{"formula": "InAl3P2Sb2", "sg": "Cm", "xc": "HSE06", "volume per atom [Å^3/atom]": 25.8}
{"formula": "AuAsTe4", "sg": "C2/m", "case": "at 4.5 GPa", "xc": "PET-OMat-S (machine-learned potential)", "volume per atom [Å^3/atom]": 25.6}
{"formula": "ScAgO2", "sg": "P63/mmc", "case": "+1% biaxial strain in the (0001) plane", "xc": "PET-OMAD-S (machine-learned potential)", "volume per atom [Å^3/atom]": 13.7}
{"formula": "TeSe2", "sg": "P41212", "xc": "HSE06", "volume per atom [Å^3/atom]": 31.8}
{"formula": "ZnPtCoTa", "sg": "I-4m2", "xc": "r2SCAN", "volume per atom [Å^3/atom]": 13.9}
{"formula": "ZnCuY2As2O2", "sg": "P-4m2", "case": "+0.8% biaxial strain in the (110) plane", "xc": "MACE-MPA-0 (machine-learned potential)", "volume per atom [Å^3/atom]": 16.9}
{"formula": "Hg3Cd2Te5", "sg": "R3m", "case": "-1% biaxial strain in the (0001) plane", "xc": "Stillinger-Weber (force field)", "volume per atom [Å^3/atom]": 33.4}
{"formula": "Ti3S2Te4", "sg": "P3m1", "case": "at 6 GPa", "xc": "rVV10", "volume per atom [Å^3/atom]": 22.4}
{"formula": "4H-Ag", "case": "+1.2% uniaxial strain along [11-20]", "xc": "MACE-MPA-0 (machine-learned potential)", "volume per atom [Å^3/atom]": 18.1, "lab value": "unstrained Ag (P63/mmc): volume = 18.04 Å³/atom (diffraction)"}
{"formula": "AuSrSb", "sg": "P-6m2", "case": "-0.8% uniaxial strain along [11-20]", "xc": "r2SCAN", "volume per atom [Å^3/atom]": 28.3, "lab value": "unstrained AuSrSb (P63/mmc): volume = 27.40 Å³/atom (diffraction)"}
{"formula": "IrMgSb", "sg": "F-43m", "xc": "PBEsol", "volume per atom [Å^3/atom]": 19.9}
{"formula": "NiPtH6", "sg": "R-3", "xc": "SevenNet-l3i5 (machine-learned potential)", "volume per atom [Å^3/atom]": 8.1}
{"formula": "GaInPdRu", "sg": "Pmmm", "xc": "PET-OMAD-S (machine-learned potential)", "volume per atom [Å^3/atom]": 15.2}
{"formula": "InY2O", "sg": "R-3m", "xc": "PBEsol", "volume per atom [Å^3/atom]": 20.0}
{"formula": "Ruddlesden-Popper Zn2K3F7", "case": "+0.8% biaxial strain in the (100) plane", "xc": "PET-MAD-S 1.6 (machine-learned potential)", "volume per atom [Å^3/atom]": 14.5, "lab value": "unstrained Zn2K3F7 (I4/mmm): volume = 14.54 Å³/atom (diffraction)"}
{"formula": "ZnMg4Se5", "sg": "I4/m", "xc": "PBEsol0", "volume per atom [Å^3/atom]": 19.6}